DFT results

1. triclinic CoSO4F (space group P-1): r2SCAN+rVV10 calculated VBM–CBM gap 0.84 eV
2. monoclinic YPb2SbO6 (space group C2/c): HSE06 calculated VBM–CBM gap 3.95 eV
3. chalcopyrite lithium selenoindate: HSE06 calculated VBM–CBM gap 2.57 eV [measured: LiInSe2 (orthorhombic, Pna21): band gap 2.86 eV (direct)]
4. monoclinic PbRbAsO4 (space group P2_1/m): HSE06 calculated VBM–CBM gap 4.34 eV
5. tetragonal BeCu2SiTe4 (space group I-42m): HSE06 calculated VBM–CBM gap 0.82 eV
6. orthorhombic VAl2O5 (space group Cmcm): HSE06 calculated VBM–CBM gap 2.23 eV
7. BiIrTe (space group P213): HSE06 calculated VBM–CBM gap 0.98 eV
8. orthorhombic InScS3 (space group Cmc2_1): HSE06 calculated VBM–CBM gap 2.67 eV
9. ferroelectric LiTaO3 (space group R3c): G0W0 with spin-orbit coupling calculated VBM–CBM gap 5.77 eV [measured: band gap 4.8 eV]
10. GdZnIn2 (space group C2/m): r²SCAN calculated VBM–CBM gap 0.00 eV
11. tetragonal ZnCuAgSiTe4 (space group I-4): HSE06+D3 calculated VBM–CBM gap 1.13 eV
12. tetragonal AlCdAgTe3 (space group I-42d): r2SCAN+rVV10 calculated VBM–CBM gap 1.37 eV
13. CsCu3O2 (space group P-3m1): r²SCAN calculated VBM–CBM gap 1.74 eV
14. plattnerite (plumbic oxide): HSE06 calculated VBM–CBM gap 0.00 eV [measured: optical gap 1.7 eV (β)]
15. orthorhombic InBiBa2S5 (space group Cmc2_1): HSE06 calculated VBM–CBM gap 2.27 eV [measured: optical gap 1.55 eV (powder, 298 K, diffuse reflectance)]
16. orthorhombic PdK2S2 (space group Immm): DD-r2SCANH with spin-orbit coupling calculated VBM–CBM gap 2.72 eV
17. Cu2Sb-type MnAlGe (space group P4/nmm): r2SCAN+rVV10 calculated VBM–CBM gap 0.00 eV [measured: band gap 0 eV (metallic, no gap)]
18. tetragonal CdMgGe2P4 (space group I-4): HSE06 calculated VBM–CBM gap 2.18 eV
19. tetragonal AlGaZnTe4 (space group I-4): HSE06 calculated VBM–CBM gap 1.87 eV
20. rhombohedral Sr3ScB3O9 (space group R-3): HSE06 calculated VBM–CBM gap 6.67 eV
21. rhombohedral BiAlCdTe (space group R3m): HSE06 calculated VBM–CBM gap 0.65 eV
22. trigonal Ta2Ca4O9 (space group P-3c1): HSE06 calculated VBM–CBM gap 6.28 eV
23. orthorhombic BaGeO3 (barium metagermanate) (space group P2_12_12_1): HSE06 calculated VBM–CBM gap 5.49 eV
24. trigonal PdSrTeO6 (space group P312): DD-RSH-CAM with spin-orbit coupling calculated VBM–CBM gap 4.94 eV